PBE+D3(BJ) run on brucite MgH2O2 in P-3m1, +6.75% shear strain between [0001] and [1-100] finished: elastic strain energy = 3.108 meV atom⁻¹, shear component of the stress tensor = 1.792 GPa
HSE06@PBE run on SiGe3O8 in Immm, -3% biaxial strain in the (001) plane, other dimensions held finished: calculated band gap Eg = 4.7 eV
PBE run on As1 Br1 Ni2 in P-6m2, under an applied pressure of 10 GPa finished: calculated band gap Eg = 0.0 eV
PBE run on Ga1 Li2 Pd1 in F-43m finished: density = 5.561 g/cc, average nearest-neighbour interatomic distance = 2.641 Å, lattice constant a = 6.100 Å, average distance from the Ga site to its 8 nearest neighbors = 2.641 Å
PET-OMat-S (machine-learned potential) run on Co1 Ni2 Si6 in P-3m1, biaxial ε∥ = +0.5%, (0001) plane finished: atomic volume = 13 Å³ per atom
GFN1-xTB (tight binding) run on Ge1 Si4 Sn1 in Imm2, ε_biax = -2.25% in the (001) plane, all other strains zero finished: elastic strain energy = 13.94 meV atom⁻¹, average in-plane stress (tensile positive) = -4.394 GPa
PBE run on half-Heusler YPdBi, +3% uniaxial deformation along [110] finished: calculated band gap Eg = 0.0 eV; vs expt.: unstrained YPdBi (F-43m): band gap = 0.1 eV (4.6 K, scanning tunnelling spectroscopy)
r2SCAN run on layered Li2MnO3 finished: net magnetization = 0.5 Bohr magnetons per atom
r2SCAN run on Mo1 O6 Re1 in P4212 (remark: doubtful) finished: N(E) within ~0.4 eV of EF = 0.181 states/eV per atom
LDA run on Se6 Sn1 V1 Zr1 in P3m1 finished: net magnetization = 0.1 Bohr magnetons per atom
LDA run on ordered WS0.5Se1.5 in P3m1, ε_biax = +1.5% in the (0001) plane, all other strains zero finished: elastic strain energy = 7.168 meV atom⁻¹, average in-plane stress (tensile positive) = 3.925 GPa
PBEsol run on MgLuIn3Al3 in P-4m2, on the lattice of MgLuIn3Ga3 finished: N(E) within ~0.2 eV of EF = 0.431 states/eV per atom
r²SCAN+rVV10 run on ordered AlP0.5As0.5 in P-4m2, +1% uniaxial deformation along [110] finished: atomic volume = 22 Å³ per atom
SevenNet-0 (machine-learned potential) run on Ca1 Hf2 O6 Sr1 in P4/mmm finished: bulk modulus B = 167 GPa
GFN1-xTB (tight binding) run on Al3 As2 P1 in I-4m2 finished: bulk modulus B = 68 GPa
SCAN run on zinc-blende SnC finished: atomic volume = 16 Å³ per atom